Calculated properties

DFT (r2SCAN) gives orthorhombic Na₂TeO₄ [Imma] (remark: without LO-TO splitting) a highest zone-center phonon frequency of 780 cm⁻¹.

DFT (r2SCAN) predicts that PtSnSe [Pca21] (remark: without LO-TO splitting) has a highest zone-center phonon frequency of 215 cm⁻¹.

r2SCAN+rVV10 predicts that tetragonal YVO₄ [I4₁/amd] (remark: without LO-TO splitting) has a highest zone-center phonon frequency of 920 cm⁻¹. In the lab, YVO4 (I41/amd) shows a highest zone-centre phonon of 891 cm⁻¹ (powder, FT-Raman).

DFT (r2SCAN) gives monoclinic Na₅Ca₂Al(PO₄)₄ [Cc] (remark: without LO-TO splitting) a highest zone-center phonon frequency of 1173 cm⁻¹.